DFT results

Formula & Space group & Case & Functional & Remark & Result & experiment \\
\hline
Ca-La-In compound CaLaIn4 & F-43m & - & mBEEF & - & volume 27 Å³/atom & - \\
4H(a)-tantalum diselenide & - & +3% biaxial strain in the (0001) plane & r2SCAN+D3(BJ) & - & strain normal to the (0001) plane -1.178 % & - \\
potassium manganese bismuth chloride KMnBiCl6 & P312 & no spin & PBEsol & - & volume 28 Å³/atom & - \\
ditungsten boride & I4/mcm & -1.5% uniaxial strain along [001] & HSE06 & - & density of states within about 0.2 eV of the Fermi level 0.441 states/eV per atom; energy relative to the unstrained cell 4.034 meV/atom; uniaxial stress, positive in tension -7.243 GPa & - \\
Ti-Ag compound Ti5Ag3 & P4/mmm & - & r²SCAN & - & formation energy 0.0 eV/atom & - \\
C6H8N2O2 & P21/c & at 1.5 GPa & HSE06+D3(BJ) & - & calculated smallest direct gap 3.271 eV & - \\
A15 V3Al & - & - & LDA (VWN) & doubtful: the cell's symmetry or starting geometry may have kept it from a lower structure & density of states within about 0.2 eV of the Fermi level 1.989 states/eV per atom & - \\
UFe5Si3 & P4/mmm & - & rev-vdW-DF2 & doubtful: it includes the strain energy of another functional's geometry & formation energy -0.5 eV/atom & - \\
HfZrTi2Nb4Ge4 & Amm2 & -1% uniaxial strain along [100] & vdW-DF2 & - & density of states within about 0.4 eV of the Fermi level 0.565 states/eV per atom & - \\
manganese aluminum telluride Mn3AlTe6 & Pm & - & PBEsol & - & shortest distance from Te to its first shell of neighbours 2.581 Å; longest distance from Te to its first shell of neighbours 2.830 Å & - \\
CaIn3 & Pm-3m & - & r²SCAN & without LO-TO splitting & highest zone-center phonon frequency 184 cm-1 & - \\
Ti-Pt-Ni compound Ti2PtNi & P21/m & - & PBEsol & - & density of states within about 0.2 eV of the Fermi level 0.920 states/eV per atom & - \\
lead polonide & F-43m & - & r²SCAN & - & volume 51 Å³/atom & PbPo (Fm-3m): volume 35.77 Å³/atom (diffraction) \\
CuSbAs2 & I-42d & +1.5% biaxial strain in the (001) plane & r²SCAN & - & volume 25 Å³/atom & - \\
Pt2Pb3Se3Te2 & R-3m & - & PET-OMat-S (machine-learned potential) & - & shear modulus (Hill average) 24.57 GPa; Young's modulus (Hill average) 64.90 GPa; elastic constant C11 99.50 GPa; elastic constant C12 38.88 GPa; elastic constant C13 50.31 GPa; elastic constant C33 69.34 GPa & - \\
Cs2NiBrCl5 & I4mm & - & r²SCAN & doubtful & mean electron effective mass 1.10 m_e & - \\
yttrium gold arsenide YAu3As2 & C2/m & - & PET-OMAD-S (machine-learned potential) & - & lowest optical phonon at the zone centre (negative if imaginary) 19.24 cm⁻¹ & - \\
BiPTe2S4 & P1 & - & r²SCAN & doubtful & hole mass (harmonic mean over directions) 0.994 m_e & - \\
magnesium molybdenum nitride Mg2MoN3 & C2/c & - & PBEsol+DMFT & - & largest lasting moment of a d shell in the paramagnet 0.052 μB; largest instantaneous moment of a d shell 1.672 μB; mass enhancement of the quasiparticles 1.110 & - \\
α-nitrogen (N) & - & at 1 GPa & HSE06+D3 & doubtful: the pseudopotential, basis or grid may have caused an error & lattice constant a 5.285 Å; density 1.261 g/cm³; change in volume -13.49 % & N2 (α (cubic), Pa-3) at ambient pressure: density 1.0265 g/cm³ (low temperature); N2 (α, Pa-3) at ambient pressure: a = 5.66 Å (15 K) \\
strontium copper manganese phosphide Sr2CuMn3P4 & P-4m2 & - & PBEsol & - & density of states within about 0.2 eV of the Fermi level 0.919 states/eV per atom; spin polarisation near the Fermi level -62.05 %; largest spin moment on one atom 3.161 μB & - \\
cobalt platinum palladium germanide CoPt2PdGe4 & Pm & - & PBEsol & - & volume 15 Å³/atom & - \\
Y-Ti-Ag compound Y2TiAg6 & P6/mmm & - & MACE-MPA-0 (machine-learned potential) & - & formation energy -0.1 eV/atom & - \\
Ba3Zn2Pb2Si2 & Cm & - & r2SCAN+SOC & - & density of states within about 0.2 eV of the Fermi level 0.247 states/eV per atom & - \\